Simulation summary

HSEsol predicts that InAg2Au2 [#15] has a calculated VBM–CBM gap of 0.00 eV. hybrid DFT (HSE06) predicts that In3GaN4 [R-3m] has a calculated direct band gap of 1.536 eV. PBEsol+SOC gives Lu2C [#164] a density of electronic states g(E) within roughly 0.2 eV on either side of the Fermi level of 0.772 states/eV per atom and an average electron speed at the Fermi level of 2.274 10⁵ m/s. DFT (PBEsol) predicts that IrFe4 [#87] (+1.2% biaxial strain in the (100) plane) has an atomic volume of 11.9 A^3/atom. Measurements on WSe2 (monolayer, P63/mmc) find a hole mass of 0.45 m_e (monolayer, temperature dependence of Shubnikov-de Haas oscillation amplitude). GFN1-xTB (tight binding) predicts that WSe2 [#187] (+5.4% shear strain between [11-20] and [1-100]) has a mh* (harmonic average over directions) of 0.925 mₑ, an energy difference ΔE with respect to the unstrained lattice of 13.58 meV per atom and a shear stress τ of 4.139 GPa. DFT (PBEsol) predicts that ZnCu2SiTe3S [#7] has an average electron effective mass of 0.11 mₑ. OFR2 predicts that HgRu2P [Cmcm] has a density of electronic states g(E) within roughly 0.2 eV on either side of the Fermi level of 0.777 states/eV per atom. DFT (LDA) predicts that WV4C4P [#166] has an atomic volume of 9.9 A^3/atom. MACE-MPA-0 (machine-learned potential) gives CdNi8 [#139] a bulk modulus of 172 GPa. r²SCAN+D3(BJ) gives CH3N3O2Se [P-1] (on the lattice of CH3N3O2S) a calculated direct band gap of 3.960 eV. hybrid DFT (HSE06) gives Zn2HgSnS4 [#121] a mass density of 4.913 g/cm³, an average nearest-neighbor distance ⟨dNN⟩ of 2.453 Å, a length of lattice vector a of 5.703 Å, a c lattice constant of 12.02 Å and a mean Sn-site bond distance (CN = 4) of 2.763 Å. rVV10 gives C6H6Te6 [#14] a calculated direct band gap of 1.648 eV. DFT (r2SCAN) gives GaInHf6N [#156] a length of lattice vector a of 6.210 Å, a c lattice constant of 5.080 Å, a mass density of 12.43 g/cm³ and an average nearest-neighbor distance ⟨dNN⟩ of 2.418 Å. DFT (PBEsol) predicts that In8CoZr2 [#123] has an atomic volume of 20.8 A^3/atom. PET-OMat-S (machine-learned potential) predicts that Ti2FePtNi4Pd4 [P1] has a heat of formation of -0.38 eV/atom. DFT (PBEsol) gives GaFe3C2 [#194] an atomic volume of 9.6 A^3/atom.